Simulation summary

Crystal, Symmetry, Case, Functional, Result, experimental value
TaSi3C4, R3m, -, rev-vdW-DF2, D(E) averaged from about 0.2 eV below to about 0.2 eV above EF 0.335 states/eV per atom, -
hexagonal boron nitride, -, at a pressure of 8 GPa, r2SCAN+rVV10, calculated Eg 4.63 eV, "BN (hexagonal, P63/mmc) at ambient pressure: band gap 6.4 eV (approximate)"
Sc2SeTe, R3m, -, HSE, E_form -1.45 eV/atom, -
Pd2Ti, "I4/mmm, #139", under uniaxial strain of +3% in the [100] direction, LDA, mean atomic volume 14.4 Å³/atom, -
BaPtTe, I41md, -, SevenNet-l3i5 (machine-learned potential), mean atomic volume 30.1 Å³/atom, -
CuGa3Sb2Te2, P-4m2, -, r²SCAN, E_form -0.28 eV/atom, -
Al4NP2Bi, Pmm2, -, GGA-PBEsol, softest optical mode frequency at q = 0 (negative if unstable) 40.27 cm^-1, -
ramsdellite TiO2, Pnma, -1.2% biaxial strain in the (100) plane, GFN1-xTB (tight binding), mean atomic volume 9.7 Å³/atom, unstrained TiO2 (Pnma): volume 11.43 Å³/atom (diffraction)